Formula & Symmetry & Case & Functional & Remark & Result & observed \\
\hline
Hf2TiN & Cmmm, orthorhombic & on the lattice of Hf2ZrN & HSE12s & - & calculated band gap E_g 0.00 eV & - \\
Ba2SrP2O8 & R-3m & - & HSE06 & - & calculated E_g^dir 7.239 eV; direction-averaged hole mass m_h (harmonic mean) 2.235 m_e & - \\
MnCo3Pt2Ni2 & P-4m2, tetragonal & at 12 GPa & MS-B86bl & - & DOS within ~0.2 eV of E_F 0.536 states/eV per atom; spin polarisation of the electronic states near the Fermi level -30.14 %; maximum local spin moment 3.554 μB & - \\
MnNi2As & P4/mmm, tetragonal & -1.6% biaxial strain in the (001) plane & PET-OMat-S (machine-learned potential) & - & volume 11.9 Å3/atom & - \\
LaPo (lanthanum polonide) & Fm-3m, cubic & - & optB88-vdW & - & elastic constant C44 5.53 GPa; isotropic Poisson ratio (VRH) 0.340 & - \\
MnFe2PtNi2 & P2/m, monoclinic & - & PET-OMat-S (machine-learned potential) & - & volume 12.6 Å3/atom & - \\
CeNiAlSi3 & Cmcm, orthorhombic & - & PBEsol & - & formation energy per atom -0.55 eV atom⁻¹ & - \\
Ga3AsTe3 & R3m, rhombohedral & - & r2SCAN & doubtful: it relaxed to a cell whose proportions differ from the given one's by over 8% & DOS within ~0.2 eV of E_F 0.040 states/eV per atom & - \\
Al3P2Sb & Immm, orthorhombic & - & r2SCAN & - & formation energy per atom -0.21 eV atom⁻¹ & - \\
PtCu2Al3 & P4/mmm, tetragonal & - & r2SCAN & - & DOS within ~0.2 eV of E_F 0.230 states/eV per atom & - \\
δ-tungsten carbide & - & - & MACE-MPA-0 (machine-learned potential) & - & G_VRH 255.9 GPa; modulus of elasticity (Hill average) 655.1 GPa; elastic constant C11 833.7 GPa; elastic constant C12 306.1 GPa; elastic constant C13 313.0 GPa; elastic constant C33 942.7 GPa & shear modulus 270 GPa (ceramic, typical value), Young's modulus 704 GPa, C11 720 GPa (single crystal, ultrasonic pulse-echo), C12 254 GPa (single crystal, ultrasonic pulse-echo), C13 267 GPa (single crystal), C33 972 GPa (single crystal, ultrasonic pulse-echo) \\
Pd2GeSi & Pmc2_1, orthorhombic & - & r2SCAN & - & formation energy per atom -0.46 eV atom⁻¹ & - \\
Ti (titanium) & R-3m, rhombohedral & +1.6% uniaxial strain along [1-100], other dimensions held & PBEsol & - & DOS within ~0.2 eV of E_F 1.265 states/eV per atom; Fermi-surface average of v_F 2.726 10⁵ m/s; total energy per atom referenced to zero strain 1.585 meV per atom; uniaxial tensile stress (negative in compression) 2.654 GPa & - \\
CsKCa2P2 & P4mm, tetragonal & - & PBEsol & - & direction-averaged hole mass m_h (harmonic mean) 0.695 m_e; G_VRH 9.20 GPa; modulus of elasticity (Hill average) 24.58 GPa; elastic constant C11 51.15 GPa; elastic constant C12 6.73 GPa & - \\
TiMo3 & Fm-3m, cubic & +2% biaxial strain in the (111) plane & BEEF-vdW & - & DOS within ~0.2 eV of E_F 0.842 states/eV per atom; Fermi-surface average of v_F 5.335 10⁵ m/s; total energy per atom referenced to zero strain 10.10 meV per atom; average of the two in-plane principal stresses (tension taken as positive) 5.490 GPa & - \\
scheelite-type calcium molybdate & I4_1/a, tetragonal & +4.5% shear strain between [110] and [001] & evGW0@r2SCAN & - & calculated band gap E_g 6.09 eV & unstrained CaMoO4 (tetragonal scheelite, I41/a): band gap 4.5 eV (single crystal, optical absorption) \\
Co6Zn3Al2Ga & Cmmm, orthorhombic & on the lattice of Ir6Zn3Al2Ga & r2SCAN & - & average nearest-neighbor distance ⟨d_NN⟩ 2.573 Å; average Co-site bond length (8 nearest neighbors) 2.599 Å & - \\
TiSi2O6 & C2, monoclinic & - & r2SCAN & - & volume 14.3 Å3/atom & - \\
V3WNi3Si5 & R3m, rhombohedral & - & BEEF-vdW & - & total magnetic moment per atom 0.10 Bohr magnetons per atom & - \\
Al7PSb6 & I-4m2, tetragonal & +1.5% uniaxial strain along [100] & HSE06 & - & c 42.15 Å; crystallographic density D_x 4.008 g/cm3; average nearest-neighbor distance ⟨d_NN⟩ 2.618 Å; min. P–1NN distance 2.473 Å; longest P bond length in the first coordination shell 2.491 Å; average Poisson strain -0.379 % & - \\
WNbSi3C5 & P3m1, trigonal & - & PET-OMat-S (machine-learned potential) & - & lowest optical phonon frequency at Γ (imaginary shown as negative) 65.33 cm⁻¹ & - \\
TiCoP & F-43m, cubic & - & LDA & - & direction-averaged hole mass m_h (harmonic mean) 1.368 m_e; G_VRH 116.5 GPa; modulus of elasticity (Hill average) 296.1 GPa; elastic constant C11 355.9 GPa; elastic constant C12 144.2 GPa & - \\
VI3 (vanadium triiodide) & C2/m, monoclinic & - & MS2 & - & maximum local spin moment 1.911 μB & - \\
TaNbTe8 & P422 & - & r2SCAN & - & unit cell dimension a 6.617 Å; c 6.931 Å; crystallographic density D_x 7.084 g/cm3; average nearest-neighbor distance ⟨d_NN⟩ 2.894 Å & - \\